Calculated properties

At the CHGNet 0.3.0 (machine-learned potential) level, TiAg3 (No. 139) shows a stiffness matrix element C44 of 46.81 GPa, a Voigt-Reuss-Hill Poisson ratio ν_VRH of 0.369, a longitudinal wave speed cL in a polycrystal of 4.319 km s⁻¹, a polycrystalline transverse sound velocity of 1.970 km s⁻¹ and a Debye temperature ΘD from the average sound velocity of 253.7 K.
According to DFT-r2SCAN, ordered Mg0.25Hg0.75Se (No. 12) has a calculated band gap of 0.37 eV.
At the DFT-HSE06 level, RbCuC2 (P42/mmc) shows a length of lattice vector a of 4.943 angstrom, a unit cell dimension c of 8.509 angstrom, a crystallographic density Dx of 2.764 g/cm3 and an average nearest-neighbour interatomic distance of 1.913 angstrom. In experiments on it, a = 4.918 Å (X-ray powder diffraction).
At the PBE0-1/3 level, Ge2H2Cl4 (No. 14) shows a calculated direct band gap of 6.865 eV.
At the v2-sregTM level, BaCoC2O6 (No. 166) (spins ferromagnetic) shows a net spin moment of 0.30 μB per atom.
At the DFT-HSE06 level, MgCoNi3O8 (R-3m) (-3% biaxial strain in the (11-20) plane) shows a cell volume per atom of 9.6 Å³ per atom.
At the HSE06+D3 level, C22F14 (P21/c) (-1% biaxial strain in the (010) plane) shows a longest F–neighbour distance in the first coordination sphere of 1.337 angstrom and an out-of-plane strain ε⊥ for the (010) orientation of 1.549 %.
At the rev-vdW-DF2 level, ReTe2 (No. 187) (remark: without LO-TO splitting) shows a highest optical phonon frequency at Γ of 216 cm-1.
According to DFT-PBEsol, W2Fe6SiGe3 (No. 107) has a cell volume per atom of 11.7 Å³ per atom.
At the DFT-r2SCAN level, AgCd2GaS4 (No. 31) (-1.2% uniaxial strain along [001]) shows a length of lattice vector a of 8.210 angstrom, a b lattice parameter of 6.955 angstrom, a unit cell dimension c of 6.555 angstrom, a crystallographic density Dx of 4.709 g/cm3, an average nearest-neighbour interatomic distance of 2.377 angstrom and a d_min(Ag–first shell) of 2.557 angstrom. When AgCd2GaS4 (Pmn21) is measured, a = 8.139, b = 6.939, c = 6.601 Å (on the paper's own axes). When unstrained AgCd2GaS4 (orthorhombic, Pmn21) is measured, the density is 4.726 g/cm³ (X-ray density).
According to rSCAN, Si2CGe (No. 35) has a calculated band gap of 0.00 eV.
At the PET-MAD-S 1.6 (machine-learned potential) level, TaTiW4 (No. 12) shows an E_f of -0.11 eV atom⁻¹.
According to SevenNet-0 (machine-learned potential), La2MnIr3As4 (No. 115) (remark: without LO-TO splitting) has a highest optical phonon frequency at Γ of 194 cm-1.
According to PET-MAD-S 1.6 (machine-learned potential), NaBrF6 (No. 166) has a cell volume per atom of 15.0 Å³ per atom.
According to MACE-MPA-0 (machine-learned potential), TaW5Nb (No. 42) has an incompressibility of 327 GPa.
At the DFT-PBEsol level, cementite-type Cr3C shows an E_f of -0.16 eV atom⁻¹.